Computed values

* tetragonal Ta₂VO₆ (P4₂/mnm), +1% biaxial strain parallel to (100): MACE-MPA-0 (machine-learned potential) (remark: not the ground state) volume 12.1 Å³/atom [experiment: unstrained Ta2VO6 (P42/mnm): volume = 11.05 Å³/atom (diffraction)]
* MnNi5 (P-62m), -2.25% biaxial strain in the (0001) plane: DFT (PBEsol) lattice constant a 4.187 Å, lattice constant c 4.079 Å, density 9.340 g/cm³, mean distance to the nearest neighbour 2.408 Å, shortest distance from Ni to its first shell of neighbours 2.398 Å, longest distance from Ni to its first shell of neighbours 2.485 Å
* trigonal Cs₂LiVI₆ (P3̄m1), uniaxial strain ε = +1% along [0001]: MS0 magnetic moment 0.20 μB/atom
* orthorhombic CrIr₂Co (Pmmn): vdW-DF-cx calculated band gap 0.00 eV
* rhombohedral Mo₃Ru₂Cu₃ (R32): MS1 density of states within about 0.2 eV of the Fermi level 0.620 states/eV per atom
* orthorhombic Ti₂Ni₇ (Fmmm): DFT-LDA density of states within about 0.2 eV of the Fermi level 0.977 states/eV per atom
* WSe2 (P-6m2), at 2 GPa: rev-vdW-DF2 volume 21.5 Å³/atom [experiment: WSe2 (P63/mmc) at ambient pressure: volume = 20.15 Å³/atom (diffraction)]
* HfZrTaO6 (I4mm): MS-B86bl density of states within about 0.2 eV of the Fermi level 0.537 states/eV per atom
* rhombohedral V₉W₄ (R3̄m): DFT (PBEsol) magnetic moment 0.04 μB/atom
* triclinic C₁₂H₄F₄Cl₂O₂ (P1̄): DFT-LDA (remark: doubtful: it includes the strain energy of another functional's geometry) formation energy -0.44 eV/atom
* delafossite ScCuO₂ (R3̄m): TPSS volume 13.0 Å³/atom [experiment: volume = 12.75 Å³/atom (diffraction)]
* orthorhombic HfCoGe (Pnma), +2.4% biaxial strain parallel to (001): r2SCAN meta-GGA lattice constant a 6.599 Å, lattice constant b 3.980 Å, lattice constant c 6.976 Å, density 11.24 g/cm³, mean distance to the nearest neighbour 2.499 Å, shortest distance from Co to its first shell of neighbours 2.398 Å
* rhombohedral AlGaMgO₄ (R3m): DFT-LDA electron effective mass 0.31 m_e
* monoclinic HgN₃ (P2₁/c): HSE06+D3 volume 17.3 Å³/atom
* trigonal Cu₂Ag₇ (P3̄1m), at a pressure of 6 GPa: HSE06 hybrid DFT density of states within about 0.2 eV of the Fermi level 0.200 states/eV per atom
* tetragonal SrAu₄As₄ (I4/m): PET-MAD-S 1.6 (machine-learned potential) formation energy -0.32 eV/atom
* trigonal Ru₇PtNi₂ (P3m1): r2SCAN meta-GGA density of states within about 0.2 eV of the Fermi level 1.018 states/eV per atom
* IrMn (P4/mmm), +1.2% shear strain between [110] and [001]: HSE06 hybrid DFT magnetic moment 0.19 μB/atom
* EuOBr (P4/nmm), +0.8% uniaxial strain along [001]: rev-vdW-DF2 density of states within about 0.2 eV of the Fermi level 1.822 states/eV per atom, spin polarisation near the Fermi level 100 %, largest spin moment on one atom 6.088 μB, energy relative to the unstrained cell -0.065 meV/atom, uniaxial stress, positive in tension 0.072 GPa
* tetragonal Sb₂O₃ (P4̄2₁c): HSE06 hybrid DFT calculated band gap 3.34 eV [experiment: Sb2O3 (senarmontite, Fd-3m): band gap = 4.2 eV]
* Ba4TiRuO8 (Cmmm), -1% uniaxial strain along [010]: r2SCAN meta-GGA volume 15.3 Å³/atom
* Ga2Al3PAs4 (Imm2): DFT (PBEsol) electron effective mass 0.13 m_e
* Ba2Bi2O7 (Imma): MACE-MPA-0 (machine-learned potential) shear modulus (Hill average) 44.33 GPa, Young's modulus (Hill average) 112.3 GPa, Poisson's ratio (Hill average) 0.267, longitudinal speed of sound in a polycrystal 4.454 km/s, transverse speed of sound in a polycrystal 2.512 km/s, elastic Debye temperature 321.7 K
* tetragonal HfTaZr₂Ge₂ (P4mm): DFT (PBEsol) lowest optical phonon at the zone centre (negative if imaginary) 71.87 cm⁻¹